Calculated properties

SiSe2 (C2) (-2% biaxial strain in the (001) plane) was studied in PET-OMAD-S (machine-learned potential), where its volume per atom equals 29.6 Å³/atom. Measurements on unstrained SiSe2 (Ibam) find a volume of 28.25 Å³/atom (diffraction).

Within TPSS, In3TeSeS (Cm) (at 1.5 GPa) is found to have an electron band mass of 0.12 m0.

In4Sb3P (P-43m) was studied in PET-OMAD-S (machine-learned potential), where its minimum optical phonon frequency ω_min at the Γ point (imaginary modes negative) equals 42.09 1/cm.

TaVH (Cm) (+1.5% biaxial strain in the (001) plane) was studied in rSCAN, where its average DOS within approximately ±0.2 eV of the Fermi level equals 0.566 states/eV per atom and its Fermi-surface average of vF equals 4.832 10⁵ m/s.